Calculations on a neutral O interstitial in CsH2PO4 in P21/m (32-atom cell) with DFT (r2SCAN) (remark: doubtful: the cell's symmetry or starting geometry may have kept it from a lower structure) yield a maximum local spin moment of 1.506 μ_B.
Calculations on Fe substituting for Si (site 1 of 2) in LuSi2NbO8 in I-4m2 (1 in 6) with DFT (PBE) yield a maximum local spin moment of 3.160 μ_B.
With DFT (PBEsol), we obtain for Hg substituting for In (7-fold site) in Cd3In2SnO8 in P1 (1 in 4) a maximum local spin moment of 0.172 μ_B.
With DFT (PBE), we obtain for AuBe5-type HfNi5 a maximum local spin moment of 0.207 μ_B.
With DFT (PBEsol), we obtain for Ge18Si23P in Cm (remark: doubtful) a maximum local spin moment of 0.014 μ_B.
With DFT (PBE), we obtain for a neutral H interstitial in LiBaGaF6 in P312 (27-atom cell) (remark: doubtful) a maximum local spin moment of 0.377 μ_B.
With DFT (PBE), we obtain for the chromium(II) fluoride(001) surface in P21/c (t_film = 7.1 Å) a maximum local spin moment of 3.855 μ_B.
With mBJ, we obtain for a N_O center (next to 1 W) in α-tungsten trioxide in P4/ncc (4.17% N-doped) (remark: doubtful: the cells may differ in a second way, such as a distortion that only some of them made, so their differences needn't come from the stated change) a maximum local spin moment of 0.833 μ_B.
With DFT (PBE), we obtain for V4Co2Ni2Si3Ge in Fmm2 a maximum local spin moment of 0.463 μ_B and an alloy formation enthalpy from the P-4m2 parent compounds V2CoNiSi2 and V2CoNiGe2 of -0.003 meV per atom.
Calculations on ZnCr2S4 in I41/amd with DFT-LDA (remark: doubtful: the moment doesn't fit the electron count, so bands are partly filled on this k-mesh) yield a maximum local spin moment of 3.199 μ_B.
Calculations on BaFe2P2O8 in P-1 with vdW-DF-C09 yield a maximum local spin moment of 3.554 μ_B. Measurements on BaFe2P2O8 (R-3) find an ordered moment of 5 μB (for Fe, powder neutron diffraction).
Calculations on the VSnO4(100) surface in Cmmm (t_film = 13.0 Å) with DFT (PBEsol) yield a maximum local spin moment of 1.030 μ_B.
With r2SCAN+rVV10, we obtain for LiSrTiH6 in F-43m a maximum local spin moment of 0.519 μ_B.
Calculations on the B2 GdZn(110) surface (t_film = 5.1 Å) with DFT (PBE) yield a maximum local spin moment of 6.937 μ_B.
Calculations on Rb3Cr2Cl9 in P63/mmc with r2SCAN+rVV10 yield a maximum local spin moment of 2.635 μ_B.
With DFT (PBEsol), we obtain for a freestanding sheet of MnBi2Te4 a maximum local spin moment of 4.048 μ_B.